PET-OMat-S+D3(BJ) (machine-learned potential) run on Ga3AlPAs3 (space group P3m1) finished: cell volume per atom = 22.2 Å³/atom
MACE-MPA-0 (machine-learned potential) run on güggenite (MgCu2O3) finished: cell volume per atom = 10.4 Å³/atom; vs experiment: volume = 9.94 Å³/atom (diffraction)
HSE06 run on TaMo6 (space group R-3m), +1% (0001) biaxial strain finished: cell volume per atom = 15.9 Å³/atom
r2SCAN run on ordered Mg2.5Cd0.5Zn2Sn (space group I4/mmm), +2.4% (001) biaxial strain finished: cell volume per atom = 20.0 Å³/atom
rev-vdW-DF2 run on ordered Cs1.5Rb0.5CuP (space group Pm) finished: cell volume per atom = 32.4 Å³/atom
Stillinger-Weber (force field) run on ZnTe (space group R3m) finished: cell volume per atom = 28.4 Å³/atom; vs experiment: ZnTe (F-43m): volume = 28.08 Å³/atom (diffraction)
PBEsol run on Ca6ZrSe8 (space group Fm-3m), -2.25% (001) biaxial strain finished: cell volume per atom = 25.3 Å³/atom
vdW-DF3-opt2 run on Ir2CoNiGe8 (space group I4/mmm) finished: cell volume per atom = 16.3 Å³/atom
PBEsol run on Ga2AlNSb2 (space group I-4m2) finished: cell volume per atom = 19.8 Å³/atom
HSE06 run on YPdAs (space group F-43m) finished: cell volume per atom = 21.1 Å³/atom
HSEsol run on SrRh2B2N (space group I4/mmm), at 2.5 gigapascals finished: cell volume per atom = 12.0 Å³/atom
B1WC run on ordered In0.5Al0.5P (space group I-42d) finished: cell volume per atom = 22.4 Å³/atom
HSE06 run on La2ScSn2 (space group Immm) finished: cell volume per atom = 30.6 Å³/atom
PET-OMat-S (machine-learned potential) run on rutile germanium dioxide (space group P42/mnm), +2% uniaxial deformation along [110] finished: cell volume per atom = 9.9 Å³/atom; vs experiment: unstrained GeO2 (P42/mnm): volume = 9.23 Å³/atom (diffraction)
PBEsol run on Cu3ZnGa2 (space group P4/mmm) finished: cell volume per atom = 12.9 Å³/atom
LAK run on ordered ZrTiGe0.5Si0.5 (space group P4mm), +1% (001) biaxial strain finished: cell volume per atom = 18.7 Å³/atom
HISS run on silver cadmium iodide (space group I-42m), -2.4% (100) biaxial strain finished: cell volume per atom = 38.6 Å³/atom
LDA run on kesterite Ag2ZnSiSe4 finished: cell volume per atom = 22.8 Å³/atom
PBEsol run on TiAlN2 (space group P4/mmm) finished: cell volume per atom = 8.9 Å³/atom
BEEF-vdW run on RhZnAl4 (space group I41/amd) finished: cell volume per atom = 17.5 Å³/atom
rev-vdW-DF2 run on tetradymite-type Te2Bi2Se (space group R-3m) finished: cell volume per atom = 32.8 Å³/atom
LDA run on Ag2Al2SO3 (space group Pc) finished: cell volume per atom = 13.8 Å³/atom
r2SCAN run on PdAl5 (space group I4/mcm) finished: cell volume per atom = 16.8 Å³/atom
SG4 run on La2Cu2GeZn (space group P-6m2) finished: cell volume per atom = 21.3 Å³/atom